Calculated properties

Task: estimate the HSE06 result for CaNb4O6 (No. 123).
Answer: theoretical band gap 0.0 eV

Task: estimate the G₀W₀@PBEsol result for Sc3Se2S2 (C2/m) (start: PBEsol).
Answer: lifetime of electrons at 2 eV by G0W0 from PBEsol 2.3 fs, inelastic mean free path of electrons at 2 eV by G0W0 from PBEsol 0.4 nm, lifetime of holes at 2 eV by G0W0 from PBEsol 15.4 fs, inelastic mean free path of holes at 2 eV by G0W0 from PBEsol 4.4 nm and inelastic mean free path of electrons at 5 eV by G0W0 from PBEsol 0.83 nm

Task: estimate the r²SCANh result for Sr3Sc4O9 (No. 146).
Answer: net magnetic moment 0.0 μB per atom

Task: estimate the r²SCAN+D4 result for CdI2-type titanium(IV) telluride.
Answer: formation energy -0.8 eV per atom
Measurements on TiTe2 (P-3m1) find a formation enthalpy of -50.9 kcal/mol.

Task: estimate the HSE06 result for CaZr(AsO4)2 (No. 119).
Answer: volume 12 Å³ per atom

Q: What does r2SCAN give for K2PdAs2 (No. 63)?
A: The lattice thermal conductivity along a at 300 K by the Boltzmann equation in r2SCAN is 0.69 W/(m K), the lattice thermal conductivity along b at 300 K by the Boltzmann equation in r2SCAN is 0.69 W/(m K), the lattice thermal conductivity along c at 300 K by the Boltzmann equation in r2SCAN is 1.00 W/(m K), the free path beyond which half of the heat is carried at 300 K by the Boltzmann equation in r2SCAN is 14.4 nm, the mean lattice thermal conductivity with one isotope of each element at 300 K by the Boltzmann equation in r2SCAN is 0.79 W/(m K) and the share of the heat-carrying phonons' scattering that is by four-phonon collisions at 300 K by the Boltzmann equation in r2SCAN is 12.1 %.

Task: estimate the HSE06 result for In2SiO5 (Pnnm).
Answer: theoretical band gap 3.9 eV

Q: What does r2SCAN give for the (40-1) Sc2InS4 surface (No. 12)?
A: The surface energy is 0.4 J/m².

Task: estimate the HSE06, of the electrons alone, at long wavelengths result for ZnZrNb2O8 (P2).
Answer: birefringence 0.134 and refractive index 2.168

Q: What does linear response in r²SCAN give for Y3InN2 (P63/mmc)?
A: The electron-phonon coupling λ in r2SCAN, with any correction for spin-orbit coupling is 0.57.

Task: estimate the a photodiode's simulation (drift-diffusion, with HSE06's gap and AMSET on r²SCAN's bands) result for Dy3GaS6 (No. 36).
Answer: photodiode bandwidth 1.65 GHz, bandwidth-efficiency product 1.65 GHz, saturation current density 165.4 A/cm² and quantum efficiency at 355 nm 100 %

Q: What does PBEsol give for Hf3Si2 (No. 127)?
A: The resistivity at 300 K is 31 μΩ cm.

Task: estimate the HSE06 result for ZrTi3Sn4O12 (I4mm).
Answer: volume 14 Å³ per atom

Task: estimate the r2SCAN result for TaN (tantalum mononitride) (No. 189).
Answer: bulk modulus 327 GPa
Measurements on it find a bulk modulus of 288 GPa (powder, synchrotron X-ray diffraction in a diamond anvil cell).

Task: estimate the HSE06+D3 result for AgIn2SbTe2 (No. 119).
Answer: formation energy -0.2 eV per atom

Q: What does r2SCAN give for Fe7Co2 (No. 164)?
A: The density is 8.19 g/cm³, the energy above competing phases is 11 meV/atom, the cohesive energy is 4.79 eV/atom and the states at Fermi level is 0.33 per eV per atom.

Task: estimate the HSE06 with spin-orbit coupling where it matters, averaged at 300 K result for C2N2 (ethanedinitrile) (No. 61).
Answer: mean hole mass in HSE06 3.69 mₑ

Task: estimate the r2SCAN result for BiSc3Te2 (No. 194).
Answer: formation energy -1.2 eV per atom

Q: What does r²SCAN with independent particles and HSEsol's gap, where absorption reaches 1 per μm give for Cu3TaTe3S (R3m) (gap: own, wavelength: 589, thickness: 500) (remark: by direct transitions alone, 0.82 eV above the indirect gap)?
A: The photon energy at which absorption reaches 1 per μm is 2.51 eV.

Q: What does HSE06 give for KCuHfSe3 (No. 63) (temperature: 300)?
A: The lattice thermal conductivity along c at 300 K by the Boltzmann equation in HSE06 is 1.90 W/(m K) and the rise in the lattice thermal conductivity in HSE06 at 300 K with one isotope of each element is 0.48 %.

Task: estimate the Boltzmann equation in r²SCAN+rVV10, with Li's mass set to 35.5 result for wurtzite lithium chloride (temperature: 300, mass of: Li, mass: 35.5).
Answer: mean width of the phonons, as a share of their frequency, at 300 K by the Boltzmann equation in r2SCAN, with one element's mass changed 2.65 %

Task: estimate the r2SCAN result for La2SnSe (No. 141) (remark: without scattering by electrons; metallic, and in good metals electrons carry most of the heat; the lattice part leaves out scattering by electrons, so may be too high).
Answer: lattice thermal conductivity along a at 300 K by the Boltzmann equation in r2SCAN 10.78 W/(m K), lattice thermal conductivity along b at 300 K by the Boltzmann equation in r2SCAN 10.78 W/(m K), lattice thermal conductivity along c at 300 K by the Boltzmann equation in r2SCAN 8.37 W/(m K), mean lattice thermal conductivity with one isotope of each element at 300 K by the Boltzmann equation in r2SCAN 10.20 W/(m K) and lattice thermal conductivity in its best direction at 300 K by the Boltzmann equation in r2SCAN 10.78 W/(m K)

Q: What does r²SCANh give for SiSe (silicon monoselenide) (No. 36) (remark: without LO-TO splitting)?
A: The highest zone-center phonon frequency is 530 cm⁻¹.

Q: What does PBEsol give for KGaSb4 (Pnma) (temperature: 300)?
A: The lattice thermal conductivity along c at 300 K by the Boltzmann equation in PBEsol is 0.45 W/(m K).